First-principles data

Calculations on Cr1 Zn3 in I4/mmm (AFM, alternating (001) planes) with PBEsol yield a calculated band gap E$_g$ of 0.00 eV.
Calculations on In2N in P63mc with PBEsol yield a ΔE$_f$ of 0.22 eV/atom.
Calculations on Bi1 I1 Mg2 in P4/mmm with r2SCAN yield an average volume per atom of 28.6 Å^3/atom.
With rVV10, we obtain for C4 Se6 in P2$_1$/c a calculated band gap E$_g$ of 1.06 eV.
With r2SCAN, we obtain for As1 Cs1 In1 in C2/m (remark: without LO-TO splitting) a highest-frequency Γ mode without LO–TO splitting of 181 cm^-1.
With PET-OMat-S (machine-learned potential), we obtain for Cr1 Pt12 Zn3 in P4/mmm a lowest ω$_{opt}$(Γ) (< 0 if imaginary) of 39.29 cm^-1.
With r2SCAN, we obtain for Si1 Ta2 in I4/mcm (uniaxially strained by -1.6% along [100]) a density of states N(E) averaged over approximately E$_F$ ± 0.2 eV of 0.496 states/eV per atom, an energy relative to the unstrained structure of 3.298 meV atom⁻¹ and a uniaxial tensile stress (negative in compression) of -4.064 GPa.
Calculations on Ge in P43212 with HSE06 yield an average volume per atom of 20.7 Å^3/atom. Experimentally, it has a volume of 20.45 Å³/atom (diffraction).
With rev-vdW-DF2, we obtain for Ge1 O3 Pd1 in C2/m an average volume per atom of 12.5 Å^3/atom.
With rev-vdW-DF2, we obtain for Mo3 S4 Se2 in Cm (external pressure of 4 GPa) a harmonic average of the effective mass of holes over crystal directions of 0.667 m₀.
With r2SCAN, we obtain for Al1 In1 Se8 W2 in Cm an avg. 1NN shell distance (Se site) of 2.597 Å.
With PBEsol+D3, we obtain for Au2 Ba2 Se1 Te2 in C2/m a calculated smallest direct gap of 0.707 eV.
Calculations on Hf1 Pb1 Pd1 in F$\bar{4}$3m with RPA@r2SCAN yield a ΔE$_f$ of -0.51 eV/atom.
With PBEsol, we obtain for Ga5 In1 P2 Sb4 in P3m1 ((0001) in-plane biaxial strain of +1.5%) a calculated band gap E$_g$ of 0.00 eV.
With rev-vdW-DF2, we obtain for Sb4O2S2TeSe in P-1 (P-1 order with 100% unlike pairs) a ΔE$_f$ of -0.66 eV/atom.
Calculations on GaAl4N2As3 in I-4m2 with PBEsol yield an elastic stiffness constant C$_{44}$ of 63.23 GPa, a VRH Poisson's ratio of 0.301, an empirical Vickers hardness estimate of 6.996 GPa, a longitudinal sound speed in the polycrystalline material of 6.180 km s⁻¹, a transverse acoustic velocity v$_T$ in polycrystalline form of 3.297 km s⁻¹ and a θ$_D$ from elastic constants of 428.4 K.
With HSE06, we obtain for F2 H4 K3 Rb3 in C2 a calculated band gap E$_g$ of 4.58 eV.
With PBEsol, we obtain for B2 Ba2 Ca1 O6 in R$\bar{3}$m an average electron effective mass of 0.50 m₀.
Calculations on Al1 Sb5 Y4 in I4/m (constrained to the Y$_4$ScSb$_5$ lattice) with mBEEF yield a calculated band gap E$_g$ of 0.00 eV.
With PET-OMat-S (machine-learned potential), we obtain for Cu6 Ti1 Y2 in P6/mmm a lowest ω$_{opt}$(Γ) (< 0 if imaginary) of 86.11 cm^-1.
With PBEsol, we obtain for C2 Fe3 in Cmcm a ΔE$_f$ of 0.07 eV/atom.
With HISS, we obtain for N-Nb$_2$O$_5$ (under biaxial strain of +3% in the (100) plane, other dimensions fixed) a calculated band gap E$_g$ of 3.69 eV. Experiment gives unstrained Nb2O5 (phase not stated) a band gap of 3.49 eV (approximate).
Calculations on Al3 Ga3 P2 Sb4 in Cm with r2SCAN yield a calculated band gap E$_g$ of 0.40 eV.
With r2SCAN, we obtain for Pb2 S3 Sn1 in Immm a ΔE$_f$ of -0.59 eV/atom.